According to HSE06, C17H14N2O3 in P-1 has a theoretical direct band gap of 2.94 eV and a theoretical E_gap with SO coupling of 2.95 eV.
When Rb2Ca2(SO4)3 (P213) is measured, the refractive index is 1.52 (powder, at 589 nm, grain immersion). At the r²SCAN shifted to the HSE06 gap level, Rb2Ca2(SO4)3 in P213 shows a long-wavelength refractive index of 1.55, an electronic contribution to the dielectric constant of 2.40, a refractive index n (λ = 589 nm) of 1.56, a constringence of 80, an E_onset (direct absorption, α = 1/μm) of 8.67 eV and a theoretical absorption onset relative to the band gap of 1.34 eV.